Calculated properties

At the r²SCAN level, Hf2ZnSi2 [C2/m] shows a wavelength (dip in reflectance) of 390 nm and a reflectance (dip in reflectance) of 46 %.

At the r²SCAN level, Sr8PtAu2 [C2/m] shows a volume of 42.0 Å³ per atom.

At the r2SCAN+rVV10 level, RbLaCdSe3 [Cmcm] shows a mean electron mass of 0.29 electron masses.

According to r²SCAN, ZrNb2Mo [P4/mmm] has a states at the Fermi level of 1.14 per eV per atom.

According to r²SCAN, HoNi2Ge2 [I4/mmm] has a resistivity times mean free path along worst axis of 12.4 ×10⁻¹⁶ Ω m².

According to r²SCAN, Y3Pd2 [R-3] has an elastic constant (C11) of 89.7 GPa, an elastic constant (C12) of 65.1 GPa, an elastic constant (C13) of 57.9 GPa, an elastic constant (C33) of 96.8 GPa, an elastic constant (C44) of 10.7 GPa and an elastic constant (C14) of -8.9 GPa.

At the r²SCAN level, HfVNi2Cu2Al2 [P-4m2] shows a nearest neighbours (Cu–Al) of 2.51 Å, a nearest neighbours (Ni–Al) of 2.51 Å, a nearest neighbours (V–Cu) of 2.51 Å, a nearest neighbours (V–Ni) of 2.51 Å and a nearest neighbours (Hf–Cu) of 2.65 Å.

According to r2SCAN+U, Rb2Cu(CO3)2 [C2/m] has a field gradient Vzz (Rb) of 2.74 ×10²¹ V/m², a field gradient's asymmetry (Rb) of 0.61, a quadrupole coupling size (Rb) of 8.84 MHz, a highest NQR line (Rb) of 4.68 MHz, a field gradient Vzz (Cu) of -7.39 ×10²¹ V/m² and a field gradient's asymmetry (Cu) of 0.03.

At the r²SCAN level, HfZr2Co2 [P4/mbm] shows a states at the Fermi level of 1.11 per eV per atom.

At the r²SCAN level, Fe3B4 [Immm] shows an elastic constant (C44) of 194 GPa, an elastic constant (C55) of 157 GPa and an elastic constant (C66) of 181 GPa.

According to r²SCAN, Sr2Au3 [Cmcm] has a states at Fermi level with spin-orbit coupling of 0.40 per eV per atom.

According to r2SCAN+U, Li4MnF7 [P-1] has a hole mass (at 2° from b) of 2.7 m_e and a hole mass (at 24° from the normal to the ab plane) of 32 m_e.

According to r²SCAN, BaNi9As5 [P63/mmc] has an electrons per atom (filled shells, Ba 5p) of 6.0, a band centre from the Fermi level (filled shells, Ba 5p) of -13.47 eV, an electrons per atom (filled shells, Ni 3d) of 8.9, a band centre from the Fermi level (filled shells, Ni 3d) of -2.07 eV, an electrons per atom (filled shells, As 4s) of 1.7 and a band centre from the Fermi level (filled shells, As 4s) of -12.28 eV.

According to r²SCAN, L12 ScPd3 has a permittivity at 633 nm (ε1) of 26 and a permittivity at 633 nm (ε2) of 22.

According to r2SCAN+rVV10, BiCdO2Cl [P21/m] has a field gradient Vzz (Bi) of -52.4 ×10²¹ V/m², a field gradient's asymmetry (Bi) of 0.31, a quadrupole coupling size (Bi) of 535 MHz, a highest NQR line (Bi) of 88.5 MHz, a field gradient Vzz (Cd) of 10.0 ×10²¹ V/m² and a field gradient's asymmetry (Cd) of 0.23.

At the r²SCAN level, LuCdSn [I4/mmm] shows a colour CIELAB (L*) of 78, a colour CIELAB (a*) of -3, a colour CIELAB (b*) of -1 and a colour CIELAB (C*) of 3.

At the r²SCAN level, Y3IrAg2 [Cmmm] shows a width of hyperbolic range of 0.00 eV and a mean interband ε2 from 800 to 2500 nm of 24.

According to r2SCAN+rVV10, SnS [P4/m] has an energy above hull of 124 meV/atom, a cohesive energy of 3.67 eV/atom, a density of 4.27 g/cm³ and a formation energy with spin-orbit coupling of -0.389 eV/atom. Measurements on SnS (Pnma) find a cohesive energy of 682 kJ/mol (heats of formation). Measurements on SnS (herzenbergite, Pnma) find a formation enthalpy of -24 kcal/mol. Measurements on SnS (orthorhombic, Pnma) find a density of 5.22 g/cm³ (298 K).

According to r2SCAN+U, Ni3Mn(PO4)4 [Pm] has a mean Bader basin volume (Ni) of 8.2 Å³, a mean Bader basin volume (Mn) of 7.1 Å³, a mean Bader basin volume (P) of 2.8 Å³ and a mean Bader basin volume (O) of 13.2 Å³.

According to r²SCAN, UZr3N4 [P2/c] has an electrons per atom (filled shells, U 6d) of 2.0, a band centre from the Fermi level (filled shells, U 6d) of -4.47 eV, an electrons per atom (filled shells, U 5f) of 2.9, a band centre from the Fermi level (filled shells, U 5f) of -1.32 eV, an electrons per atom (filled shells, Zr 4d) of 2.4 and a band centre from the Fermi level (filled shells, Zr 4d) of -3.76 eV.

At the r²SCAN level, Mg3Ni2IrIn3 [P-62m] shows an electrons per atom (filled shells, In 5p) of 2.7 and a band centre from the Fermi level (filled shells, In 5p) of -3.29 eV.

According to r2SCAN+rVV10 shifted to the HSE06 gap, C16H17BrClNO2 [P-1] has an onset of direct absorption at 1 per μm of 5.35 eV, a calculated onset above band gap of 0.07 eV, an onset of direct absorption at 10 per μm of 5.48 eV, a direct absorption at 589 nm of 0.00 per μm and an efficiency of an ideal solar cell 0.5 μm thick by direct absorption of 0.0 %.

According to HSE06, BeGeN2 [I-42d] has a calculated band gap of 4.46 eV. Experiment gives BeGeN2 (Pmc21) a band gap of 4.9 eV (powder, diffuse reflectance).

According to r²SCAN, CaRhPt [Imma] has an absorption of a small sphere in water (400 to 700 nm) of 18 μm²/μm³ and an absorption of a small sphere in water (700 to 1350 nm) of 3.4 μm²/μm³.

At the r²SCAN level, LaNiC2 [Amm2] shows an interband ε2 (0.5 eV) of 3.0, an interband ε2 (0.75 eV) of 4.2, an interband ε2 (1 eV) of 6.8, an interband ε2 (1.25 eV) of 9.6, an interband ε2 (1.5 eV) of 14 and an interband ε2 (2 eV) of 11.

According to r²SCAN, La2MgIr3Si4 [P-4m2] has a resistivity times mean free path along worst axis of 43.9 ×10⁻¹⁶ Ω m².

At the r²SCAN level, Ta2C [Pbcn] shows a resistivity times mean free path along worst axis of 32.3 ×10⁻¹⁶ Ω m².

According to r²SCAN, Sc3MgHf [P21/m] has a states at the Fermi level of 1.01 per eV per atom.

At the r²SCAN level, β-Mg3As2 [P-3m1] shows a bulk over shear modulus of 2.22, a longitudinal sound speed of 5.18 km/s, a transverse sound speed of 2.75 km/s, a mean sound speed of 3.07 km/s, a Debye temperature of 330 K and a minimum lattice thermal conductivity of 0.78 W/(m K).

At the r²SCAN level, NaZnVO4 [I-4] shows a nearest neighbours (V–O) of 1.71 Å, a nearest neighbours (Zn–O) of 1.94 Å and a nearest neighbours (Na–O) of 2.34 Å.

According to r²SCAN, Y2Rh3Ge [R-3m] has a bulk modulus of 148 GPa.

At the r²SCAN level, Ti3TaPd2 [P4/mmm] shows a volume of 16.3 Å³ per atom.